Computed values

formula, space group, case, method, remark, result, observed
orthorhombic Pd3Ru2PtSi3, No. 38, -, PBEsol, -, distance from Pt to its farthest first-shell neighbor 2.932 Å, -
ThAu2Ge2, P4/nmm, on the lattice of ThPt2Ge2, r2SCAN, -, average nearest-neighbor distance 2.634 Å; average Au-site bond length (first coordination sphere) 2.522 Å, -
rhombohedral zinc silicon nitride (ZnSiN2), No. 160, -, PBE+D3, -, atomic volume 10.6 Å^3/atom, -
W5Mo3, P2, at 8 GPa, PBE, -, atomic volume 15.6 Å^3/atom, -
cubic CoPtAl2, No. 225, -, MACE-MPA-0 (machine-learned potential), -, lowest Γ-point phonon frequency excluding acoustic modes (imaginary reported as negative) 144.2 cm⁻¹, -
monoclinic Al2GeSiO7, No. 8, -0.75% biaxial strain in the (001) plane, PBEsol, -, calculated band-gap energy 3.68 eV, -
monoclinic LaAu3SiAl, No. 10, -, PET-OMat-S (machine-learned potential), -, lowest Γ-point phonon frequency excluding acoustic modes (imaginary reported as negative) -27.28 cm⁻¹, -
cubic AlCu, No. 221, started as CsCl type, PBEsol, -, ΔHf -0.16 eV/atom, AlCu (C2/m): formation enthalpy = -9.5 kcal/mol (298 K)
tetragonal CsCd4As3, No. 123, -, r2SCAN, -, "calculated direct gap Eg,dir 0.622 eV", -
trigonal TaBGe2, No. 156, -, SCAN, -, calculated band-gap energy 0.00 eV, -
Ga2PAs, P3m1, -0.8% uniaxial strain along [0001], LDA, -, electron effective mass 0.17 m₀, -
tetragonal CaAu2Si2, No. 139, on the lattice of CaNi2Si2, PBEsol, -, electronic density of states near the Fermi level (within about 0.2 eV) 0.228 states/eV per atom; direction-averaged Drude plasma frequency 6.126 eV; intraband plasma energy for polarisation parallel to the basal plane 5.809 eV; Drude plasma energy ħω_p along the c axis 6.716 eV; ⟨ρλ⟩ (orientational average) 12.96 10⁻¹⁶ Ω m²; (ρλ)_ab 14.76 10⁻¹⁶ Ω m², -
rhombohedral ordered Mg0.2Zn0.8S0.6Se0.4, No. 160, "+2.4% uniaxial strain along [1-100], other dimensions held", PBE, -, hole eff. mass (directional harmonic avg.) 0.383 m₀; strain energy 3.572 meV/atom; uniaxial tensile stress (negative in compression) 2.303 GPa, -
rock-salt magnesium oxide, -, -, r2SCAN+D3(BJ), -, atomic volume 9.1 Å^3/atom, "volume = 9.34 Å³/atom (296 K, diffraction)"
tetragonal Mn3Ag2Cu5, No. 123, +1.6% biaxial strain in the (001) plane, MACE-MPA-0 (machine-learned potential), -, strain energy 0.149 meV/atom; mean biaxial stress (tension positive) 0.063 GPa, -
tetragonal TaPdGe, No. 129, -, rSCAN, doubtful: it includes the strain energy of another functional's geometry, ΔHf -0.20 eV/atom, -
monoclinic PdNiGe2, No. 11, +4.5% biaxial strain in the (010) plane, PET-OMAD-S (machine-learned potential), -, atomic volume 14.7 Å^3/atom, -
trigonal ordered Cd0.5Zn0.5Te, No. 156, -, B3LYP, -, calculated band-gap energy 1.87 eV, -
orthorhombic lead bromide (PbBr2), No. 64, +2% biaxial strain in the (001) plane, LDA, -, atomic volume 33.6 Å^3/atom, unstrained PbBr2 (Pnma): volume = 30.34 Å³/atom (diffraction)
monoclinic La2YLuO6, No. 6, -1.5% uniaxial strain along [100], PBE, -, electron effective mass 1.38 m₀, -
cubic Cs2PdCuF6, No. 225, -, LDA, -, atomic volume 14.4 Å^3/atom, -
GaP, P-6m2, at 1.5 GPa, r2SCAN+rVV10, -, atomic volume 21.7 Å^3/atom, GaP (F-43m) at ambient pressure: volume = 20.24 Å³/atom (diffraction)
orthorhombic ordered Hf0.5Zr0.5NiAl, No. 38, -, PBEsol, -, ΔHf -0.66 eV/atom, -
La3ScGe3, P-6m2, -, LAK, -, calculated band-gap energy 0.00 eV, -
Ru7Rh3, P3m1, -, PBEsol, -, ΔHf 0.00 eV/atom, -
monoclinic TiMoN2, No. 9, -, PBEsol, -, a-axis lattice constant 5.650 Å; unit-cell edge length b 9.859 Å; length of lattice vector c 5.532 Å; volumetric mass density 7.409 g/cm3; average nearest-neighbor distance 2.128 Å; lattice angle β of the conventional cell 90.17 deg, -
rhombohedral AsRuO3, No. 160, +0.8% biaxial strain in the (0001) plane, LDA, -, atomic volume 12.5 Å^3/atom, -
monoclinic Ga2Al2SiO8, No. 12, -0.8% biaxial strain in the (001) plane, PBE, -, strain energy 1.569 meV/atom; mean biaxial stress (tension positive) -2.750 GPa, -
Hf3SnS8, P-3m1, -, PBE0@PBE, -, calculated band-gap energy 2.43 eV, -
K4Co3O5, P-1, -, PBE+U, -, net magnetization 0.00 μ_B/atom, -
orthorhombic WVO4, No. 65, +2.4% uniaxial strain along [100], WC, -, net magnetization 0.28 μ_B/atom, -
HfZrGe2O8, C2/m, -, SevenNet-0 (machine-learned potential), -, atomic volume 11.7 Å^3/atom, -